First-principles data

[HSEsol+SOC] Sc6Sn2SiTe3 [C2/m], at 0.5 GPa: volume = 23.9 Å³/atom
[DFT-PBEsol] Ti₂Rh [I4/mmm], -1.2% biaxial strain in the (001) plane: volume = 14.7 Å³/atom
[DFT (LDA)] CdZnAl₄O₈ [F4̄3m]: volume = 9.8 Å³/atom
[PET-OMat-S (machine-learned potential)] L10 MnPd, -0.75% uniaxial strain along [110]: volume = 15.2 Å³/atom; vs measured: unstrained MnPd (P4/mmm): volume = 14.84 Å³/atom (diffraction)
[rMS-RPBEl] MnCoTe [F4̄3m], -1.5% uniaxial strain along [111]: volume = 16.4 Å³/atom
[DFT-PBEsol] Zr4TiGa [P4/mmm]: volume = 20.1 Å³/atom
[DFT (LDA)] MgCdZn₂O₄ [I4̄m2], +1% biaxial strain in the (001) plane: volume = 10.3 Å³/atom
[DFT-HSE06] MgAuCuGa [F4̄3m]: volume = 15.7 Å³/atom
[HISS] Sr₂MoWO₆ [P1̄]: volume = 12.5 Å³/atom
[MACE-MPA-0 (machine-learned potential)] NiLiZn₅ [P4/mmm]: volume = 14.8 Å³/atom
[BEEF-vdW] CaHfIrAl [F4̄3m]: volume = 18.2 Å³/atom
[DFT-r2SCAN] Y₃Hf₂ZrP₆ [C2/m]: volume = 20.2 Å³/atom
[r²SCAN+SOC] Cd₂ZnS₃ [P3m1]: volume = 23.4 Å³/atom
[PET-OMat-S (machine-learned potential)] Au₂MgSiTe₄ [I4̄]: volume = 31.4 Å³/atom
[MACE-MPA-0 (machine-learned potential)] K₂SnH₆ [P3̄m1]: volume = 15.3 Å³/atom
[DFT-PBEsol] LaAgPt₂Zn₂ [Cccm]: volume = 18.0 Å³/atom